With LAK, we obtain for AgSc2In [P4/mmm] (in the unit cell of MgSc2In) a DOS within ~0.2 eV of E_F of 0.877 states/eV per atom and a mean carrier speed at the Fermi energy of 3.622 10⁵ m/s.
Calculations on In4N2S2Se [C2/m] with HSE06 yield a calculated band gap E_g of 0.94 eV.
With Hartree-Fock, we obtain for Cd2Hg2SeS2Te [Pm] ([010] axis strained uniaxially by -2%) a strain energy of 2.388 meV/atom and a uniaxial stress (tension positive) of -1.217 GPa.
With HSE06, we obtain for BaSrCa2S4 [Cmmm] a directional harmonic mean hole mass ⟨1/m_h*⟩⁻¹ of 0.526 mₑ and a BaSr3S4–BaCa3S4 mixing energy (Cmmm endmembers as reference) of 31.73 meV/atom.
Calculations on SrScSb [P4/nmm] with PET-OMAD-S (machine-learned potential) (remark: without LO-TO splitting) yield a highest optical phonon frequency at Γ of 231 cm-1.
Calculations on Au3In4 [R-3m] with rev-vdW-DF2 yield a DOS within ~0.2 eV of E_F of 0.367 states/eV per atom.
With B3PW91, we obtain for Si2N2O [Cmc2_1] a calculated band gap E_g of 7.01 eV.
With DSH, we obtain for ZnTe (+2.25% biaxial (111) strain at constant perpendicular cell length) a calculated band gap E_g of 2.12 eV. Measurements on unstrained ZnTe (F-43m) find a band gap of 2.26 eV.
Calculations on RhCu5 [P4/mmm] (in the unit cell of AuCu5) with BLYP yield a DOS within ~0.2 eV of E_F of 0.696 states/eV per atom.
With PET-OMAD-S (machine-learned potential), we obtain for Mg4SSeTe2 [P3m1] a minimum optical phonon frequency ω_min at the Γ point (imaginary modes negative) of 28.76 cm-1.
Calculations on ordered SnSe0.25Te0.75 [P4/mmm] with r2SCAN yield a mass density of 6.244 g cm⁻³, an avg. NN distance r_NN of 3.101 Å, a lattice constant a of 4.450 Å, a cell length c of 12.58 Å and an avg. NN distance at the Sn site (6 neighbors) of 3.146 Å.
With HSE06, we obtain for TiIr7 [Fm-3m] (+1% biaxial strain parallel to (001)) a minimum optical phonon frequency ω_min at the Γ point (imaginary modes negative) of 103.6 cm-1.
With r2SCAN, we obtain for WPtCd [P4/nmm] (-3% biaxial strain in the (001) plane) (remark: without LO-TO splitting) a highest optical phonon frequency at Γ of 224 cm-1.
With GFN1-xTB (tight binding), we obtain for AlB3N3P [Cm] (remark: doubtful) a directional harmonic mean hole mass ⟨1/m_h*⟩⁻¹ of 0.499 mₑ.
With EAM (force field), we obtain for Ni5Al3 [Cmmm] (+1% biaxial strain in the (010) plane) a strain energy of 2.000 meV/atom and a direction-averaged in-plane stress σ_ip (positive for tension) of 2.824 GPa.
Calculations on Co2CuAl [Fm-3m] with RPA@PBEsol (remark: doubtful: it includes the strain energy of another functional's geometry) yield a formation energy of -0.08 eV/atom.
With r2SCAN, we obtain for PbHgSTe [Cm] a minimum optical phonon frequency ω_min at the Γ point (imaginary modes negative) of -65.89 cm-1.
With HSE06, we obtain for Pt2CuGa [Fm-3m] a DOS within ~0.2 eV of E_F of 0.390 states/eV per atom and a mean carrier speed at the Fermi energy of 7.494 10⁵ m/s.
Calculations on V3TiC4 [Cmmm] with HSE06 yield an average volume per atom of 9.0 Å3/atom.
With PBEsol, we obtain for K3P [P6/mmm] a formation energy of -0.17 eV/atom.
Calculations on Sr2STe [P4/mmm] (on the lattice of Ba2STe) with PBEsol yield a minimum optical phonon frequency ω_min at the Γ point (imaginary modes negative) of -57.97 cm-1.
Calculations on Zr2PdSb3 [P-4m2] with r2SCAN yield a DOS within ~0.2 eV of E_F of 0.460 states/eV per atom, a directionally averaged bare plasma frequency of 3.853 eV, a basal-plane Drude plasma energy ħω_p of 4.600 eV, a Drude plasma energy ħω_p along the c axis of 1.486 eV, a mean ρ_0 × λ over crystal directions of 20.01 10⁻¹⁶ Ω m² and a resistivity–mean free path product in the basal plane of 14.60 10⁻¹⁶ Ω m².
With SCAN, we obtain for A15 Nb3Pt [Pm-3n] (remark: doubtful: it includes the strain energy of another functional's geometry) a formation energy of -0.59 eV/atom.
Calculations on RuW3O8 [Immm] with PET-OMAD-S (machine-learned potential) (remark: doubtful: the cell and its end members may not have kept one structure) yield a RuO2–WO2 mixing energy (P42/mnm endmembers as reference) of -75.41 meV/atom.
With MACE-MPA-0 (machine-learned potential), we obtain for Hf2NbAl [P4/mmm] a bulk modulus B of 135 GPa.
With PET-MAD-S 1.6+D3(BJ) (machine-learned potential), we obtain for AgGa3As2Se2 [P-4m2] (-1.2% biaxial strain in the (110) plane) (remark: without LO-TO splitting) a highest optical phonon frequency at Γ of 277 cm-1.
With PET-MAD-S 1.6 (machine-learned potential), we obtain for Li2InAlSeS3 [P1] a minimum optical phonon frequency ω_min at the Γ point (imaginary modes negative) of 92.41 cm-1.
Calculations on CsKNa2Te2 [P4mm] (+2.4% biaxial (110) strain at constant perpendicular cell length) with PET-OMat-S (machine-learned potential) yield a minimum optical phonon frequency ω_min at the Γ point (imaginary modes negative) of 43.10 cm-1.
With r²SCAN+SOC, we obtain for A15 Nb3Ir (+0.5% biaxial strain parallel to (001)) an average volume per atom of 17.2 Å3/atom. When unstrained Nb3Ir (Pm-3n) is measured, the volume is 16.92 Å³/atom (diffraction).
With HSE03, we obtain for Ni2CuIn [P4/mmm] a minimum optical phonon frequency ω_min at the Γ point (imaginary modes negative) of 124.5 cm-1.
With optB88-vdW, we obtain for RbNa2CuO2 [I4/mmm] an average electron effective mass of 0.69 mₑ.
Calculations on NaCl-type CrC (+0.8% biaxial strain parallel to (110)) with PBEsol (remark: without LO-TO splitting) yield a highest optical phonon frequency at Γ of 492 cm-1.